Simulation summary

BiSbSe3, 2D slab, +1.2% biaxial strain in its plane by WC -> theoretical E_gap 0.4 eV
LiAgCuS2 (C2/m) by SevenNet-0 (machine-learned potential) -> volume 20 Å3/atom
MgZn3O4 (P3m1), -3.6% biaxial strain in the (0001) plane, other dimensions held by PBE+D3(BJ) -> conduction-band effective mass 0.23 m_0
Cu2AsF (P-4m2) by DFT (PBE) -> volume 16 Å3/atom
SiC (Imm2) by DFT (PBE) -> lattice constant a 3.109 angstrom, lattice parameter b 15.33 angstrom, cell length c 4.616 angstrom, D_calc 3.026 g/cm3, average nearest-neighbor distance ⟨dNN⟩ 1.781 angstrom, minimum first-shell coordination distance d_min of C 1.637 angstrom; vs experiment: SiC (α, P63mc): density 3.2 g/cm³ (ceramic, sintered)
InF3 (Pm-3m) by DFT (PBE) (remark: doubtful) -> harmonic average of the effective mass of holes over crystal directions 3.160 m_0
Co3Cu (P-6m2) by DFT (PBEsol) -> lattice constant a 2.461 angstrom, cell length c 8.079 angstrom, D_calc 9.419 g/cm3, average nearest-neighbor distance ⟨dNN⟩ 2.425 angstrom
In2Ga2SSe3, sheet, +0.75% biaxial strain in its plane by DFT (PBEsol) (remark: doubtful) -> EA 4.3 eV
CdZnSn2O6 (R3) by DFT (PBEsol) -> volume 12 Å3/atom
Sr2NiMoO6 (Fm-3m), +1% biaxial strain in the (001) plane by PET-OMat-S (machine-learned potential) -> strain energy per atom 1.842 meV/atom, average of the two in-plane principal stresses (tension taken as positive) 2.319 GPa
LaCuOSe (P4/nmm), -1.6% biaxial strain in the (001) plane by MACE-MPA-0+D3(BJ) (machine-learned potential) -> volume 17 Å3/atom; vs experiment: unstrained LaCuOSe (P4/nmm): volume 18.19 Å³/atom (diffraction)
BaO (Fm-3m), on the lattice of SrO by HSE06@PBE -> theoretical E_gap 2.5 eV; vs experiment: unstrained BaO (phase not stated): band gap 3.98 eV (2 K, direct, at X)
Sr2CoAg (P4/mmm) by PET-OMat-S (machine-learned potential) (remark: without LO-TO splitting) -> ω_max(Γ) 124 1/cm
Al2PAs (P-4m2) by PW91 -> theoretical E_gap 1.5 eV
MgCd5S6 (P31m), +1% uniaxial strain along [0001] by GLLB-SC -> harmonic average of the effective mass of holes over crystal directions 0.560 m_0
Mg5ZnO6 (P2/m), -3.6% uniaxial strain along [001] by PBE+D3 -> theoretical E_gap 3.5 eV
Ta2NbN3 (P-6), -2% biaxial strain in the (10-10) plane by PET-MAD-S 1.6 (machine-learned potential) -> volume 11 Å3/atom
Ge2BiSb3Te8 (Cm), at 1.5 GPa by DFT (LDA) -> theoretical E_gap 0.0 eV
Pb2CGe (Cm) by DFT (PBE) (remark: doubtful: it includes the strain energy of another functional's geometry) -> heat of formation 0.9 eV atom⁻¹
VW2Si6 (Fmmm) by DFT (PBE) -> heat of formation -0.4 eV atom⁻¹
HfNbSn2Te8 (Cm) by PBE+D3(BJ) -> ⟨d⟩ from the Te site to its 3 NNs 2.919 angstrom
Sn2NP (R-3m) by PET-OMat-S (machine-learned potential) -> heat of formation 0.4 eV atom⁻¹
NbWS3Se (P3m1), -1.6% biaxial strain in the (0001) plane by PBE+D3(BJ) -> DOS within ~0.2 eV of EF 0.439 states/eV per atom
Ge3SnO8 (P2/m) by CHGNet 0.3.0+D3(BJ) (machine-learned potential) -> volume 10 Å3/atom
TaNbRu6 (P4/mmm), -0.8% biaxial strain in the (001) plane by LAK -> DOS within ~0.2 eV of EF 1.004 states/eV per atom
C, 2D slab, +2% uniaxial strain in its plane, at right angles to a shortest lattice vector by DFT (PBEsol) (remark: doubtful; without LO-TO splitting) -> ω_max(Γ) 1557 1/cm
chair graphane (CH), +1.5% shear strain between [11-20] and [1-100] by PBE+D3(BJ) (remark: without LO-TO splitting) -> ω_max(Γ) 2913 1/cm
Cd2SeS (P-4m2), -0.75% biaxial strain in the (001) plane by HSEsol -> theoretical min. direct gap 1.542 eV
HfW2Mo3C6 (P3m1) by DFT (r2SCAN) -> volume 11 Å3/atom
Mo4GaSe8 (F-43m), +1.6% biaxial strain in the (001) plane, other dimensions held by DFT (PBEsol) (remark: doubtful: the smearing may have much effect on the result) -> magnetic moment per atom 0.1 μB/atom
SnSi7C8 (R3m), -0.5% biaxial strain in the (0001) plane by DFT (PBE) -> volume 11 Å3/atom
Cd4SeTe3 (R3m), at 4 GPa by LAK -> theoretical min. direct gap 1.072 eV